DFT results

Calculations on Co substituting for Pd in LiPdGa2 (Fm-3m) (1 in 8) with PBEsol yield a substitution energy E<sub>sub</sub> of 0.9 eV.

With MACE-MPA-0 (machine-learned potential), we obtain for a (110) slab of γ-TiCu (8.8 Å thick) a surface energy σ of 1.7 J/m^2.

With MACE-MPA-0 (machine-learned potential), we obtain for orthorhombic Co3 La1 Ni2 (Cmmm) a Hill shear modulus of 45.71 GPa, a VRH Young's modulus of 122.3 GPa, a highest Γ-point phonon frequency of the simulation cell of 246.3 1/cm, a Poisson's ratio ν<sub>H</sub> in the Hill approximation of 0.338, a polycrystalline longitudinal elastic wave velocity v<sub>l</sub> of 4.756 km s⁻¹ and a polycrystalline transverse sound velocity of 2.353 km s⁻¹.

Calculations on a Pb<sub>Sc</sub> center (site 1 of 2) in monoclinic In2 N5 Sc3 (C2/m) (1/9 substitution) with PBE yield a lattice constant a of 10.81 Å, a cell length b of 3.291 Å, a unit-cell parameter c of 8.048 Å, an average distance from the dopant site to its 6 nearest neighbors of 2.421 Å and a ΔV/V (per-atom volumes) of 2.843 %.

Calculations on the (10-10) surface of Pb3S2Se (P-3m1) (7.3 Å film) with TPSS yield an ionization energy of 5.1 eV.

In experiments on SiO2 (phase not stated), the mean surface energy is 0.287 J/m². With optB86b-vdW, we obtain for a (100) slab of α-cristobalite SiO<sub>2</sub> (P4<sub>1</sub>2<sub>1</sub>2) (12.7 Å thick) (remark: doubtful: it includes the strain energy of another functional's geometry) a surface energy σ of 2.1 J/m^2.

In the lab, VC (Fm-3m) shows a volume of 9.14 Å³/atom (diffraction). Calculations on rock-salt VC (Fm-3m) with PBEsol yield a volume per atom of 9 Å³ per atom.

With PBE, we obtain for monoclinic In2 N5 Sc2 Y1 (C2/m) a Hill shear modulus of 99.77 GPa, a VRH Young's modulus of 250.2 GPa, a Poisson's ratio ν<sub>H</sub> in the Hill approximation of 0.254, a polycrystalline longitudinal elastic wave velocity v<sub>l</sub> of 6.979 km s⁻¹ and a polycrystalline transverse sound velocity of 4.007 km s⁻¹.

With PBE+D3(BJ), we obtain for a neutral Cl vacancy in BiTeCl (P63mc) (under +1.6% of biaxial strain in the (0001) plane (on the ordered crystal's own axes), 24-atom cell) (remark: doubtful: the moment doesn't fit the electron count, so bands are partly filled on this k-mesh) a net spin magnetisation per cell of 0.557 μB and a max. atomic spin moment m<sub>s</sub> of 0.113 μB.

With PBEsol, we obtain for a Vac<sub>N</sub><sup>0</sup> center (site 1 of 4) in trigonal N4 Sn3 (P31c) (Sn-rich environment, 28 atoms per supercell) a ΔE<sub>f</sub> of 1.6 eV.

Calculations on a Pb<sub>In</sub> center (site 1 of 3) in orthorhombic In1 N2 Sc1 (Pmm2) (1/6 substitution) with LAK (remark: doubtful: it includes the strain energy of another functional's geometry) yield a substitution energy E<sub>sub</sub> of 2.8 eV.

Calculations on an Ag<sub>Li</sub> center (next to 2 Fe, 4 Li and 4 N) in monoclinic Fe1 Li3 N2 (C2/c) (1/12 substitution) with PBEsol yield a density of states within about 0.4 eV of the Fermi energy of 0.399 states/eV per atom, a degree of spin polarisation around E<sub>F</sub> of -26.61 %, a net spin magnetisation per cell of 3.664 μB and a max. atomic spin moment m<sub>s</sub> of 1.179 μB.

Calculations on a (0001) slab of rhombohedral Ga1 In1 O3 (R-3) (9.4 Å thick) with PBEsol yield an electron affinity (EA) of 4.5 eV.

Calculations on a neutral Si-on-Zn antisite (site 2 of 2) in ZnSiO3 (Cm) (30-atom cell, from the pure elements) with r²SCAN (remark: doubtful: it includes the strain energy of another functional's geometry) yield a ΔE<sub>f</sub> of -0.9 eV.

With PBE, we obtain for a (101) slab of α-Pt<sub>2</sub>Si (9.9 Å thick) a surface energy σ of 1.2 J/m^2.

With SCAN, we obtain for a (0001) slab of hexagonal Sn2 W1 (P6<sub>2</sub>22) (12.5 Å thick) a theoretical VBM–CBM gap of 0.0 eV.

With MACE-MPA-0 (machine-learned potential), we obtain for the (111) surface of antifluorite K2PtCl6 (Fm-3m) (5.8 Å film) a surface energy σ of 0.1 J/m^2.

Calculations on a sheet of GaS with HSE06@PBE yield an ionization energy of 6.8 eV.

Calculations on the (110) surface of MgCd2ZnS2O2 (Amm2) (7.0 Å film) with PBE yield an average nearest-neighbor distance ⟨d<sub>NN</sub>⟩ of 2.071 Å, a z<sub>max</sub> − z<sub>min</sub> of the slab's atomic positions of 6.282 Å and a min. internuclear distance of 1.872 Å.

Calculations on trigonal Br1 Cl1 Li2 (P3m1) with PBE (remark: doubtful: it includes the strain energy of another functional's geometry) yield a ΔE<sub>f</sub> of -1.8 eV/atom.

Calculations on a (110) slab of cubic Co1 Cr1 Fe1 Zn1 (F-43m) (6.1 Å thick) with PBEsol (remark: doubtful: the result may have an error that comes from the set-up or the analysis) yield a max. atomic spin moment m<sub>s</sub> of 2.793 μB.

Calculations on orthorhombic Hf1 O8 Ti1 V2 (C222) with PBE yield a theoretical VBM–CBM gap of 0.0 eV.

Calculations on IrCuAl2 (P4/mmm) with PET-MAD-S 1.6 (machine-learned potential) yield a Hill shear modulus of 83.38 GPa, a VRH Young's modulus of 212.0 GPa, a C<sub>11</sub> of 258.9 GPa, a C<sub>12</sub> of 105.5 GPa, a C<sub>13</sub> of 125.3 GPa and a C<sub>33</sub> of 177.5 GPa.

Calculations on tetragonal Au2 K3 O2 Rb3 (P-4m2) with HSE06@PBE yield a theoretical widest DOS gap near the Fermi level E<sub>F</sub> of 1.523 eV and a theoretical HOMO-LUMO energy gap ΔE<sub>HL</sub> of 1.523 eV.

With MS2, we obtain for hexagonal Ga3 Ti5 (P6<sub>3</sub>/mcm) a density of states within about 0.4 eV of the Fermi energy of 0.893 states/eV per atom.

Experimentally, AlAs (F-43m) has an electron affinity of 3.5 eV (approximate value). With r²SCAN, we obtain for a (001) slab of SC16 AlAs (7.0 Å thick) an electron affinity (EA) of 3.8 eV.

With revPBE, we obtain for hexagonal Cu5 W1 (P6<sub>3</sub>22) (remark: doubtful: it includes the strain energy of another functional's geometry) a ΔE<sub>f</sub> of 0.4 eV/atom.

Calculations on a (11-20) slab of rhombohedral Cd1 Pb1 Se2 (R-3m) (4.2 Å thick) with PBEsol yield an ionization energy of 5.1 eV.

With vdW-DF2, we obtain for a Mg<sub>Li</sub><sup>0</sup> center in Nowotny–Juza LiMgAs (48-atom supercell) (remark: doubtful) a net spin magnetisation per cell of 0.426 μB and a max. atomic spin moment m<sub>s</sub> of 0.019 μB.

Calculations on a neutral O vacancy (next to 2 Nb) in Ba3MgNb2O9 (P-3m1) (30-atom cell) with LDA yield a net spin magnetisation per cell of 0.056 μB and a max. atomic spin moment m<sub>s</sub> of 0.016 μB.

Calculations on a (11-20) slab of rhombohedral Bi1 Sb1 (R3m) (6.7 Å thick) with PBEsol+D3(BJ) yield a surface energy σ of 0.9 J/m^2.

In experiments on CdS (F-43m), the volume is 24.81 Å³/atom (diffraction). Calculations on zinc-blende CdS with PBEsol yield a volume per atom of 25 Å³ per atom.